Calculated properties

- CuAu-ordered InGaP<sub>2</sub> (space group P-4m2, #115), +2.4% biaxial strain in the (001) plane: DFT (PBEsol) effective mass of electrons 0.07 m_e; vs experiment: InGaP2 (alloy, F-43m): electron mass = 0.092 m_e (film, optically detected cyclotron resonance)